Eu$_2$CsF$_7$ in Fd-3m by r2SCAN+rVV10 (remark: the magnetic order is undecided) → net spin moment 0.00 μB per atom
Co$_4$MnTiGe$_2$ in P4/mmm by r²SCAN → net spin moment 0.88 μB per atom [observed: Co2Mn0.5Ti0.5Ge (alloy, Fm-3m): saturation moment per atom 0.85 μB (low temperature compared to Tc, SQUID magnetometry)]
Sc2Nb3Mn9Al in Imma by GGA-PBEsol (remark: the magnetic order is undecided) → net spin moment 0.17 μB per atom
CrAuF$_3$ in P4mm by r2SCAN+U → net spin moment 0.00 μB per atom
TiPtYTe$_5$ in P-3m1 by r2SCAN+rVV10 (remark: the magnetic order is undecided) → net spin moment 0.01 μB per atom
AlFeB$_4$ in P6/mmm by r²SCAN → net spin moment 0.00 μB per atom
Ga$_4$Ge$_3$ in C2/m by r²SCAN → net spin moment 0.00 μB per atom
Fe$_4$Sr$_3$O$_9$ in Im-3 by r2SCAN+U → net spin moment 0.16 μB per atom
Zn2Ga2O5 in R3m by r²SCAN → net spin moment 0.00 μB per atom
Ru$_2$SrTe$_5$ in Pmn2$_1$ by r²SCAN (remark: the magnetic order is undecided) → net spin moment 0.09 μB per atom
FeGeSi in Cmce by r²SCAN → net spin moment 0.00 μB per atom
AlCu$_4$P$_2$ in P3m1 by r2SCAN+rVV10 → net spin moment 0.00 μB per atom
ZnCu$_2$As$_2$ in P-42$_1$m by r2SCAN+rVV10 → net spin moment 0.00 μB per atom
Fe6Zn in Fmmm by r²SCAN (remark: the magnetic order is undecided) → net spin moment 0.00 μB per atom
Al$_2$Mo in Immm by r²SCAN → net spin moment 0.00 μB per atom
Pd$_2$NiO$_3$ in Pmna by r2SCAN+U → net spin moment 0.00 μB per atom
GaFeMnNi$_3$O$_8$ in R3m by r2SCAN+U → net spin moment 0.29 μB per atom
Co$_3$Te$_4$ in Fd-3m by r²SCAN → net spin moment 0.00 μB per atom
Sr3BiMnFeSb2O12 in Cc by r²SCAN → net spin moment 0.00 μB per atom
Zr$_2$Cu$_2$O$_5$ in Immm by r²SCAN → net spin moment 0.00 μB per atom
Sr2Cu3Co2N3 in Amm2 by r²SCAN (remark: the magnetic order is undecided) → net spin moment 0.21 μB per atom
CuNi$_2$C$_2$ in P-3m1 by r2SCAN+rVV10 (remark: the magnetic order is undecided) → net spin moment 0.28 μB per atom
tetragonal perovskite CrKF$_3$ by r2SCAN+U → net spin moment 0.00 μB per atom
FeLi$_3$N$_2$ in Ia-3 by HSE → net spin moment 0.00 μB per atom
MgLi$_4$Cs$_6$As$_{28}$ in Fd-3m by HSE → net spin moment 0.00 μB per atom
Nb$_2$MgSi in C2/m by r²SCAN → net spin moment 0.00 μB per atom
Mn$_3$As$_2$ in Ibam by r2SCAN+rVV10 → net spin moment 0.00 μB per atom [observed: Mn3As2 (C2/m): saturation moment per atom 0.1938 μB (magnetometry)]
Al$_2$Be$_3$Rh$_4$Co$_2$ in I4/mmm by GGA-PBEsol → net spin moment 0.00 μB per atom
BaSrCu2S3 in P212121 by r²SCAN → net spin moment 0.00 μB per atom
Ag$_2$W$_5$Mg$_3$ in Pmma by r²SCAN → net spin moment 0.00 μB per atom
Al2TiS4 in R3m by r2SCAN+rVV10 (remark: the magnetic order is undecided) → net spin moment 0.17 μB per atom
MnF4 in Cmce by r2SCAN+U → net spin moment 0.00 μB per atom